Simulation summary

1. Na2TaNbO6 (C2/c): PBE (remark: doubtful) electron effective mass 2.50 m_e
2. ZrNb5CN5 (P3m1): r2SCAN density of states N(E) averaged over approximately E_F ± 0.4 eV 0.261 states/eV per atom
3. CoPd3Si4 (Pm): MACE-MPA-0 (machine-learned potential) bulk modulus K 156 GPa
4. AgAl3 (P4/mmm), under biaxial strain of -1% in the (001) plane: PBEsol (remark: doubtful) average electron speed at the Fermi level 9.974 10⁵ m/s, strain-induced change in total energy 1.759 meV/atom
5. ZrGeSiO6 (P2), at 5 GPa: r2SCAN maximum distance from O to its first-shell neighbors 1.934 angstrom, volume change -4.931 %
6. Sn2TeSe, 2D form, cell parameters taken from Ge2TeSe: PBE work function φ 3.4 eV
7. CsCl-type thallium chloride: MACE-MPA-0 (machine-learned potential) V/N 30 Å3/atom [experiment: volume 29.68 Å³/atom (diffraction)]
8. MnTeO3F (P21/c): PBE+U largest single-site spin moment (m_max) 3.880 Bohr magnetons
9. Ti3Mo3C5 (Cm): LDA formation enthalpy -0.6 eV atom⁻¹
10. HfTiSn2O8 (P3m1), uniaxial [0001] strain of +1%: PBEsol computed minimum direct band gap 3.702 eV
11. Pb2HfSnO6 (I4mm), pressurized to 6 GPa: HSE06@PBE computed minimum direct band gap 3.784 eV
12. MgZnSi2O6 (R3): rigid-ion Morse (force field) bulk modulus K 194 GPa